First-principles data

r2SCAN gives BaTa4C6 (space group P4/mmm) (+1% uniaxial strain along [110]) a density of states within about 0.4 eV of the Fermi level of 0.487 states/eV per atom, an energy relative to the unstrained cell of 0.406 meV/atom and a uniaxial stress, positive in tension of 0.777 GPa.
PBEsol predicts that tetragonal RuNi₃Al₄ (space group P4/mmm) has a volume of 12.1 Å³ per atom.
WC predicts that rhombohedral NiHf (space group R3̄m) (remark: doubtful: it includes the strain energy of another functional's geometry) has an energy relative to the P31m structure of 284.9 meV/atom.
r²SCAN-L predicts that tetragonal SrZrN₂ (space group I4̄2d) has a volume of 17.9 Å³ per atom.
r²SCAN+rVV10 predicts that hexagonal NbMo₂Te₆ (space group P6̄m2) has a density of 7.133 g/cm³, a mean distance to the nearest neighbour of 2.750 Å, a lattice constant a of 3.591 Å and a mean distance from the Nb site to its 6 nearest neighbours of 2.785 Å.
PBEsol predicts that tetragonal BaSrTi₂O₆ (space group P4mm) (+1.6% biaxial strain in the (001) plane) has a lowest optical phonon at the zone centre (negative if imaginary) of -199.3 cm⁻¹, a mean electronic relative permittivity of 6.538 and a long-wavelength refractive index (mean over directions) of 2.557. As measured, Ba0.5Sr0.5TiO3 (alloy, Pm-3m) has an electronic permittivity of 5.48 (298 K, square of refractive index, film deposited at 50% OMR, refractive index squared) and a refractive index of 2.45 (film, at 470 nm, 298 K).
HSE06 predicts that tetragonal Nb₂Co₂GaAs (space group I4̄2d) has a density of 8.317 g/cm³, a mean distance to the nearest neighbour of 2.423 Å, a lattice constant a of 5.630 Å, a lattice constant c of 11.29 Å and a mean distance from the As site to its 4 nearest neighbours of 2.402 Å.
GAM gives trigonal TaCrFe₄ (space group P3̄m1) (on the lattice of TaMoFe4) a magnetic moment of 1.87 μB per atom.
r²SCAN+rVV10 predicts that a sheet of ZrSnSe₄ (+0.5% biaxial strain in its plane) has a density of states within about 0.2 eV of the Fermi level of 0.126 states/eV per atom.
PBEsol+SOC predicts that rhombohedral MnFe (space group R3̄m) has a density of states within about 0.2 eV of the Fermi level of 1.598 states/eV per atom, a largest spin moment on one atom of 0.256 μB and a largest orbital moment on one atom, in size of 0.004 μB.
PET-OMAD-S (machine-learned potential) predicts that orthorhombic In₂STe₂ (space group Imm2) has a shear modulus (Hill average) of 13.62 GPa, a Young's modulus (Hill average) of 33.65 GPa, a Poisson's ratio (Hill average) of 0.235, a longitudinal speed of sound in a polycrystal of 2.696 km/s, a transverse speed of sound in a polycrystal of 1.587 km/s and an elastic Debye temperature of 165.4 K.
revPBE0 gives cubic K₂LiGaF₆ (space group Fm3̄m) (at 7.5 GPa) a calculated band gap of 10.38 eV.
LAK predicts that tetragonal Sr₃AsClBr₂ (space group P4/mmm) (-0.5% biaxial strain in the (001) plane) has a calculated smallest direct gap of 1.938 eV.
r2SCAN gives orthorhombic Ba₂HfSTe₂Se (space group Immm) (-0.8% biaxial strain in the (010) plane) an energy relative to the unstrained cell of 1.502 meV/atom and a mean in-plane stress, positive in tension of -0.870 GPa.
LDA gives tetragonal MnNi₅Al₄ (space group P4/mmm) (remark: doubtful: it includes the strain energy of another functional's geometry) a formation energy of -0.51 eV per atom.
PBEsol gives Mn4P2O9 (space group Pnma) an electron effective mass of 4.90 electron masses.
PBEsol predicts that monoclinic HAlSeO₅ (space group C2/c) has an electron effective mass of 0.54 electron masses.
B3PW91 gives trigonal Al₄P₂AsSb (space group P3m1) a calculated smallest direct gap of 1.537 eV.
PBEsol gives tetragonal Al₅As₄Sb (space group I4̄) (+2.25% uniaxial strain along [001], other dimensions held) an electron effective mass of 0.32 electron masses.
DD-PBE0 predicts that trigonal ZrSn₂PtS₈ (space group P3m1) (+3% uniaxial strain along [1-100]) has a calculated band gap of 1.13 eV.
PET-OMat-S (machine-learned potential) predicts that orthorhombic RuAgPtNiAl₄ (space group Pmmm) has a bulk modulus of 159 GPa.
PBEsol gives Ru2Ir9Co (space group P4/mmm) (-1.2% biaxial strain in the (001) plane) (remark: doubtful) a magnetic moment of 0.05 μB per atom.
PBEsol predicts that CsKNa2Mg4Bi4 (space group I4mm) has a volume of 33.3 Å³ per atom.
PBEsol predicts that CsKUBr6 (space group F-43m) has a lattice constant a of 10.88 Å, a density of 4.585 g/cm³, a mean distance to the nearest neighbour of 2.990 Å, a shortest distance from K to its first shell of neighbours of 3.847 Å and a longest distance from K to its first shell of neighbours of 3.847 Å.
HSE06 gives rhombohedral V₂Mn₃CoSn₂ (space group R3m) (remark: doubtful) a calculated band gap of 0.80 eV.
WC gives WZ InAs (remark: without LO-TO splitting) a highest zone-center phonon of 211 cm⁻¹. In experiments on InAs (P63mc), the highest zone-centre phonon is 217.2 cm⁻¹ (nanostructure, 78 K, Raman scattering).
mBEEF predicts that Ba2OsN2 (space group I4/mmm) has an electron effective mass of 0.18 electron masses.
PET-OMat-S+D3(BJ) (machine-learned potential) predicts that parawollastonite-type CdSiO₃ (-1% uniaxial strain along [010]) has a volume of 12.9 Å³ per atom. As measured, unstrained CdSiO3 (P21/c) has a volume of 12.62 Å³/atom (293 K, diffraction).
revTPSS predicts that cubic TaGe (space group P2₁3) (remark: doubtful: it includes the strain energy of another functional's geometry) has a formation energy of -0.44 eV per atom.
HSE12 gives orthorhombic PbBF₅ (space group Pmn2₁) an onset of strong absorption (10 per μm) of 7.605 eV, a reflectance at 589 nm of 5.072 %, a refractive index at 589 nm of 1.581, an extinction coefficient at 589 nm of 0.000, a refractive index at 193 nm of 1.816 and an extinction coefficient at 193 nm of 0.000.
MS2 predicts that CoPtCu3Al3 (space group P4mm) has a magnetic moment of 0.09 μB per atom.
revTPSS gives trigonal Hf₂SnS₄Te₂ (space group P3m1) (-2.4% biaxial strain in the (0001) plane, other dimensions held) a density of states within about 0.2 eV of the Fermi level of 0.290 states/eV per atom.